Computed values

formula	space group	system	functional	result	observed
L12 IrMn3	Pm-3m	-	PBE+D3	cell parameter a 3.648 Å	a = 3.778 Å (L12 ordered cubic)
sinoite (disilicon dinitride oxide)	-	-	vdW-DF-cx	V/N 11.9 Å3/atom	volume 11.70 Å³/atom (diffraction)
trigonal Bi2Ba3TeO9	P-3c1	structure from r2SCAN relaxation	HISS	calculated lowest direct bandgap 3.68 eV	-
tetragonal CoSc2	I4/mcm	-	RPBE	V/N 19.2 Å3/atom	volume 19.04 Å³/atom (diffraction)
pyrite FeS2	Pa-3	-	rev-vdW-DF2	spin magnetic moment of Fe 0.00 Bohr magnetons	-
hexagonal GaPtMn	-	-	PBE0	V/N 15.5 Å3/atom	volume 15.08 Å³/atom (diffraction)
rhombohedral thallium bismuth ditelluride (TlBiTe2)	R-3m	geometry from r2SCAN plus rVV10 nonlocal correlation	G₀W₀@HSE06	calculated lowest direct bandgap 0.80 eV	-
LiBO2	P21/c	-	AM05	V/N 9.8 Å3/atom	volume 9.26 Å³/atom (diffraction)
orthorhombic bixbyite dimanganese trioxide	-	-	vdW-DF2	magnetic moment 0.80 μB per atom	-
tetragonal holmium orthophosphate (HoPO4)	I41/amd	-	DFT (LDA)	modulus of elasticity in shear (isotropic) 72.7 GPa; isotropic Young's modulus 191 GPa; Poisson's ratio (polycrystalline average) 0.316; elastic stiffness c11 328 GPa; elastic stiffness c12 40.0 GPa; elastic stiffness c13 111 GPa	Young's modulus 170 GPa (polycrystal, 98% dense), Poisson's ratio 0.299 (polycrystal, 98% dense)
C15b Ni5Zr	-	-	revPBE	cell parameter a 6.746 Å	a = 6.702 Å (C15b)
triclinic CuCsS6	P-1	-	SCAN	V/N 25.7 Å3/atom	volume 25.24 Å³/atom (diffraction)
hexagonal V2CAs	P63/mmc	-	MS2	enthalpy of formation -0.58 eV per atom	-
B1 magnesium sulphide	-	-	OFR2	V/N 17.2 Å3/atom	volume 17.61 Å³/atom (diffraction)
rock-salt strontium sulphide	-	geometry from r2SCAN plus rVV10 nonlocal correlation	G₀W₀@r2SCAN, plus r2SCAN's shift by spin-orbit coupling	calculated electronic band gap 4.35 eV	band gap 4.1 eV (298 K)
orthorhombic cobalt monophosphide (CoP)	Pnma	-	BLYP	cell parameter a 5.176 Å; length of lattice vector b 3.344 Å; c-axis lattice parameter 5.673 Å	a = 5.08, b = 3.28, c = 5.59 Å (powder X-ray diffraction, on the paper's own axes)
cubic uranium(IV) oxide (UO2)	Fm-3m	-	PBE+D3	modulus of elasticity in shear (isotropic) 91.6 GPa; isotropic Young's modulus 240 GPa; Poisson's ratio (polycrystalline average) 0.308; elastic stiffness c11 382 GPa; elastic stiffness c12 121 GPa; elastic stiffness c13 121 GPa	shear modulus 83 GPa (293 K), Young's modulus 230 GPa (cubic, polycrystal, 293 K), Poisson's ratio 0.302 (fluorite, 298 K, sample density 10.37 g/cm3), C11 389 GPa (uraninite, 298 K), C12 121 GPa (single crystal, 300 K)
cubic indium(III) arsenide	F-43m	-	DFT-HSE06	cell parameter a 6.109 Å	a = 6.06 Å (unstrained)
Mo2BC	Cmcm	-	revPBE	modulus of elasticity in shear (isotropic) 183 GPa; isotropic Young's modulus 458 GPa; Poisson's ratio (polycrystalline average) 0.253; elastic stiffness c11 512 GPa; elastic stiffness c12 199 GPa; elastic stiffness c13 207 GPa	Young's modulus 460 GPa (orthorhombic)
2H-tin(IV) sulfide	-	-	HSE06+D3	elastic stiffness c33 39.9 GPa; elastic stiffness c44 14.2 GPa; elastic stiffness c66 53.5 GPa	C33 39 GPa (2H (also labelled 1T), trigonal berndtite, single crystal, 295 K, rho*v_L^2 from time-domain Brillouin scattering velocity)
hexagonal Al3Ni2Ce	P6/mmm	-	LAK	cell parameter a 5.343 Å; c-axis lattice parameter 4.082 Å	a = 5.28, c = 4.04 Å (CaCu5 type superstructure)
α-tellurium(IV) oxide	P41212	-	PBE+D3	V/N 14.9 Å3/atom	volume 14.70 Å³/atom (diffraction)
Ba2BiInS5	Cmc21	-	DFT-PBEsol	V/N 26.5 Å3/atom	volume 27.36 Å³/atom (293 K, diffraction)
orthorhombic PdK2Se10	Pbam	-	rev-vdW-DF2	V/N 28.7 Å3/atom	-